Computed values

Li3PuO4 [#139] was studied in r2SCAN, where its net magnetic moment equals 0.38 μB per atom.

Within r2SCAN+D3(BJ), GaSF [#156] is found to have a volume of 19.1 Å³ per atom.

MoFeIr2 [#123] was studied in MACE-MPA-0 (machine-learned potential) (remark: without LO-TO splitting), where its highest zone-center phonon frequency equals 205 cm⁻¹.

Within HSE06, Sr2CdGeN [#11] is found to have a density of states within about 0.2 eV of the Fermi level of 0.359 states/eV per atom, a shear modulus (Hill average) of 28.37 GPa, a Young's modulus (Hill average) of 70.77 GPa, a Poisson's ratio (Hill average) of 0.247, a longitudinal speed of sound in a polycrystal of 4.135 km/s and a transverse speed of sound in a polycrystal of 2.396 km/s.

Rb2Sc2Bi2S [I4/mmm] was studied in optB88-vdW, where its density of states within about 0.2 eV of the Fermi level equals 0.246 states/eV per atom.

Ba2HfOS3 [Immm] was studied in PBEsol, where its shear modulus (Hill average) equals 38.27 GPa, its Young's modulus (Hill average) equals 98.46 GPa, its Poisson's ratio (Hill average) equals 0.286, its longitudinal speed of sound in a polycrystal equals 4.723 km/s and its transverse speed of sound in a polycrystal equals 2.584 km/s.

Within LAK, MoCl3 [Pm-3m] (remark: doubtful: a missing or small moment may come from starting with too little spin, or none) is found to have a theoretical band gap of 0.00 eV.

NbTi2SSe5 [#156] was studied in vdW-DF, where its density of states within about 0.2 eV of the Fermi level equals 0.421 states/eV per atom.

Within MACE-MPA-0 (machine-learned potential), Gd2CoAl4Sn2 [I4/mmm] is found to have a lowest optical phonon at the zone centre (negative if imaginary) of 56.34 cm⁻¹.

Within HSE06, BaScGeF [P4/nmm] is found to have a theoretical band gap of 1.42 eV.

Within PBEsol, orthorhombic KCNS (+3% [100] uniaxial strain, lateral dimensions fixed) is found to have a theoretical smallest direct gap of 4.121 eV.

Na2LiAu3C6 [#155] was studied in AM05 (remark: doubtful: it includes the strain energy of another functional's geometry), where its formation energy equals 0.32 eV per atom.

Within r2SCAN, U2AsN2 [#164] is found to have a net magnetic moment of 0.60 μB per atom.

Within LDA, Ga5Sb3Se3 [#25] is found to have a theoretical band gap of 0.00 eV.

Within PBEsol, ZrFePt4 [#216] is found to have a theoretical band gap of 0.00 eV.

Within r2SCAN, Ag2ZnSiO4 [#82] is found to have a volume of 12.9 Å³ per atom. In the lab, Ag2ZnSiO4 (Pc) shows a volume of 12.98 Å³/atom (diffraction).

NbVN2 [#25] was studied in r2SCAN, where its density of states within about 0.2 eV of the Fermi level equals 0.107 states/eV per atom.

Within SevenNet-0 (machine-learned potential), YV2O6 [#12] (remark: doubtful: it relaxed to a cell whose proportions differ from the given one's by over 8%) is found to have a shear modulus (Hill average) of 28.84 GPa, a Young's modulus (Hill average) of 79.16 GPa, a Poisson's ratio (Hill average) of 0.372, a longitudinal speed of sound in a polycrystal of 6.469 km/s, a transverse speed of sound in a polycrystal of 2.917 km/s and an elastic Debye temperature of 391.9 K.

NaLiMnS2 [#8] was studied in mBEEF, where its largest spin moment on one atom equals 4.356 μB.

Rb2K2AgAuP2 [#6] (-1.5% equibiaxial strain in (010)) was studied in M06, where its theoretical band gap equals 2.40 eV.

Within optPBE-vdW, BaCeCo2O6 [#123] (remark: doubtful) is found to have a largest spin moment on one atom of 0.743 μB.

Within HSE06, Na2Al2As3 [#14] (biaxially strained by +2.4% in the (010) plane, cell otherwise fixed) is found to have a theoretical smallest direct gap of 1.901 eV, an energy relative to the unstrained cell of 6.472 meV/atom and a mean in-plane stress, positive in tension of 1.738 GPa.

ordered GeSe0.25Te0.75 [#6] (uniaxially strained by -1.6% along [100]) was studied in LDA (remark: doubtful: the gap is so narrow that the bands may be inverted), where its hole mass (harmonic mean over directions) equals 0.086 m_e.

Within HSE06, V2Ru3Ir3 [#166] (shear strain of +1.8% between the [0001] and [11-20] directions) (remark: doubtful: the k-mesh, or the interpolation on it, may be too coarse) is found to have a density of states within about 0.2 eV of the Fermi level of 0.632 states/eV per atom.

Y2Pt4ZnIn3 [#115] was studied in SCAN (remark: doubtful: it includes the strain energy of another functional's geometry), where its formation energy equals -0.87 eV per atom.

Within GW (G0W0@HSE06), Mg3Al2O6 [R3m] is found to have a theoretical smallest direct gap of 6.578 eV.

Within r2SCAN, ordered In0.5Ga0.5N [#156] is found to have an elastic constant C33 of 320.9 GPa, an elastic constant C44 of 60.29 GPa, a Poisson's ratio (Hill average) of 0.301, a Vickers hardness (empirical estimate) of 11.07 GPa, a longitudinal speed of sound in a polycrystal of 6.283 km/s and a transverse speed of sound in a polycrystal of 3.350 km/s.

Within optB88-vdW+U, Cd5NiO6 [#157] (remark: doubtful: the run may have ended in a false, metastable or unconverged electronic or spin state) is found to have a net magnetic moment of 0.18 μB per atom.

AsS2 [#4] was studied in rev-vdW-DF2, where its shear modulus (Hill average) equals 14.18 GPa, its Young's modulus (Hill average) equals 34.28 GPa and its Poisson's ratio (Hill average) equals 0.208.

Within MACE-MPA-0 (machine-learned potential), Au4Cu4Ge [#139] is found to have an elastic constant C44 of 26.66 GPa, a Poisson's ratio (Hill average) of 0.424, a longitudinal speed of sound in a polycrystal of 3.281 km/s, a transverse speed of sound in a polycrystal of 1.190 km/s and an elastic Debye temperature of 161.5 K.

Ti2MnPt2CoAl2 [C222] (C222 order) was studied in HSE06 (remark: doubtful: it includes the strain energy of another functional's geometry), where its formation energy equals -0.81 eV per atom.

Within HSE06+D3(BJ), ordered SbGaSe1.5Te1.5 [#10] (remark: doubtful: it includes the strain energy of another functional's geometry) is found to have a formation energy of -0.23 eV per atom.